At the r2SCAN+rVV10 level, Pd2Au3AgIn3 (P-62m) shows a computed band gap of 0.00 eV.

According to PBEsol+DMFT, trigonal PtHfMoS6 (P3m1, trigonal) has a largest lasting moment of a d shell in the paramagnet of 0.306 μB, a largest instantaneous moment of a d shell of 1.876 μB and a mass enhancement of the quasiparticles of 1.296.

According to DFT-LDA, hexagonal PuGa2 (P6/mmm, hexagonal) has a magnetic moment of 1.78 μB per atom.

At the r2SCAN+rVV10 level, monoclinic SiSe3 (P2_1/m, monoclinic) shows a formation energy of -0.13 eV per atom.

According to GGA-PBEsol, Fe5Ge2 (C2/m) (no spin) has a computed band gap of 0.00 eV.

At the GGA-PBEsol level, monoclinic In4HgTe3 (P2/c, monoclinic) shows a formation energy of -0.22 eV per atom.

At the HSE12 level, MgAlB4 (P6/mmm) shows a density of states within about 0.2 eV of the Fermi level of 0.073 states/eV per atom.

At the SOGGA level, C6H11I3N2O (P21/c) (at 2 GPa) shows a mean electronic relative permittivity of 4.433 and a long-wavelength refractive index (mean over directions) of 2.106.

At the rSCAN level, rhombohedral Bi2Sn3As6 (R3m, rhombohedral) shows a computed band gap of 0.00 eV.

According to AK13, triclinic C2H18CdN2O12S2 (P-1, triclinic) (+0.8% biaxial strain in the (001) plane) has a computed band gap of 6.41 eV.

At the SevenNet-0 (machine-learned potential) level, monoclinic ordered K1.5Rb1.5H2F (C2, monoclinic) (remark: without LO-TO splitting) shows a highest zone-center phonon of 622 cm⁻¹.

Measurements on MnAl (τ, P4/mmm) find an ordered moment of 1.94 μB (for Mn). According to optB86b-vdW, orthorhombic MnAl (Imma, orthorhombic) (spins ferromagnetic) has a density of states within about 0.4 eV of the Fermi level of 0.905 states/eV per atom, a spin polarisation near the Fermi level of -39.22 % and a largest spin moment on one atom of 1.798 μB.

According to BEEF-vdW, orthorhombic Cu2CdGeSe2Te2 (Fmm2, orthorhombic) (-0.8% uniaxial strain along [100]) has a density of states within about 0.2 eV of the Fermi level of 0.084 states/eV per atom, an energy relative to the unstrained cell of 0.301 meV/atom and a uniaxial stress, positive in tension of -0.411 GPa.

Experiment gives unstrained Mg2Ge (Fm-3m) a = 6.378 Å (300 K). Experiment gives unstrained Mg2Ge (antifluorite, Fm-3m) a density of 3.08 g/cm³. At the HSE level, antifluorite Mg2Ge (Fm-3m) (-1% biaxial strain in the (111) plane) shows a lattice constant a of 6.362 Å, a density of 3.129 g/cm³, a mean distance to the nearest neighbour of 2.743 Å, a shortest distance from Ge to its first shell of neighbours of 2.743 Å, a longest distance from Ge to its first shell of neighbours of 2.788 Å and a strain normal to the (111) plane of 1.110 %.

At the rev-vdW-DF2 level, Sn4S3Se (Pmm2) shows a formation energy of -0.55 eV per atom.

At the r²SCAN level, Ta2Mo4C3 (Cm) shows a volume of 12.9 Å³ per atom.

According to rev-vdW-DF2, monoclinic CdClI (C2/m, monoclinic) has a hole mass (harmonic mean over directions) of 0.852 m_e, a shear modulus (Hill average) of 7.22 GPa, a Young's modulus (Hill average) of 19.19 GPa and a Poisson's ratio (Hill average) of 0.329.

According to GGA-PBEsol, rhombohedral ordered Mg0.5Zn0.5ZrPt2 (R-3m, rhombohedral) (R-3m order with 100% unlike pairs) has a density of states within about 0.4 eV of the Fermi level of 0.533 states/eV per atom.

In experiments on Cs2UO4 (I4/mmm), the formation enthalpy is -1930 kJ/mol (298.15 K, solution calorimetry). At the GGA-PBEsol level, tetragonal Cs2UO4 (I4/mmm, tetragonal) shows a formation energy of -2.66 eV per atom.

According to GGA-PBEsol, tetragonal Cu2AgSb (P4/mmm, tetragonal) has a volume of 15.7 Å³ per atom.

According to optPBE-vdW, monoclinic WMoRuCo5 (C2, monoclinic) (-0.8% uniaxial strain along [010]) has a density of states within about 0.4 eV of the Fermi level of 0.918 states/eV per atom.

According to DFT-LDA, orthorhombic RuF2Cl2 (Cmmm, orthorhombic) (remark: not the ground state) has a formation energy of -1.29 eV per atom.

At the r²SCAN level, CrMoO3 (R-3c) shows a volume of 11.4 Å³ per atom.

According to r²SCAN, In2PAs (Pm) (+1.6% biaxial strain in the (001) plane) has an energy relative to the unstrained cell of 5.618 meV/atom and a mean in-plane stress, positive in tension of 2.027 GPa.